First-principles data

DFT-PBEsol run on Ti (P6/mmm) finished: (ρλ)_ab = 13.40 10⁻¹⁶ Ω m², ρ0 × λ (∥ c) = 15.12 10⁻¹⁶ Ω m²
DFT-PBEsol run on gamma-TiAl (P4/mmm), at 10 GPa finished: unit cell dimension a = 2.728 Å, lattice parameter c = 3.944 Å, mass density = 4.234 g/cm³, mean NN distance = 2.728 Å, min. Al–1NN distance = 2.728 Å, longest Al–X distance (X = first-shell neighbor) = 2.759 Å; vs lab value: TiAl (tetragonal P4/mmm): a = 2.831, c = 4.067 Å (phase in multiphase Ta-doped Ti-Al alloy, XRD Rietveld refinement); TiAl (γ, tetragonal, P4/mmm) at ambient pressure: density 3.84 g/cm³
DFT-PBEsol run on Cu3Al2InO6 (No. 12) (remark: doubtful) finished: directional harmonic mean hole mass ⟨1/mh*⟩⁻¹ = 2.706 m0
DFT-PBEsol run on Pt3Au (No. 221) (remark: doubtful) finished: mixing enthalpy (reference states: Pt and Au, both in space group Fm-3m) = 60.63 meV per atom
GFN1-xTB (tight binding) run on cubic BAs (F-43m) finished: CBM effective mass = 0.35 m0
DFT-HSE06 run on NiSi3P4 (No. 121), ε_biax = +2% in the (001) plane finished: theoretical Eg^dir = 0.935 eV
DFT-PBEsol run on β-HgS finished: volume per atom = 25.5 Å3/atom; vs lab value: volume 25.05 Å³/atom (diffraction)
Stillinger-Weber (force field) run on zinc-blende CdS, ε_biax = -1.2% in the (001) plane finished: volume per atom = 24.4 Å3/atom; vs lab value: unstrained CdS (F-43m): volume 24.81 Å³/atom (diffraction)
MS2 run on Mg2ZnO3 (No. 139) finished: CBM effective mass = 0.29 m0
DFT-PBEsol run on TaMo (Pm-3m), on the lattice of WMo finished: bulk modulus = 303 GPa
GW (G0W0 from PBE) run on zinc-blende BeSe (F-43m), -2.4% uniaxial strain along [110] finished: theoretical Eg^dir = 5.690 eV; vs lab value: unstrained BeSe (zincblende, F-43m): smallest direct gap 5.5 eV (direct gap at zone centre)
RPBE run on Mo finished: density of states within about 0.2 eV of the Fermi energy = 0.624 states/eV per atom, mean Fermi velocity ⟨vF⟩ = 8.088 10⁵ m/s
MS2 run on O3-NaRhO2, ε_biax = -1.5% in the (0001) plane finished: directional harmonic mean hole mass ⟨1/mh*⟩⁻¹ = 3.080 m0
DFT-HSE06 run on In2GaN3 (No. 164) finished: theoretical Eg^dir = 1.485 eV
DFT-PBEsol run on GaP, at a pressure of 8 GPa finished: bulk modulus = 119 GPa; vs lab value: GaP (F-43m) at ambient pressure: bulk modulus 88.7 GPa
DFT-PBEsol run on alpha-AgGaO2 (R-3m) finished: G_Hill = 49.22 GPa, VRH Young's modulus = 133.6 GPa, c11 = 244.3 GPa, c12 = 89.94 GPa, c13 = 84.01 GPa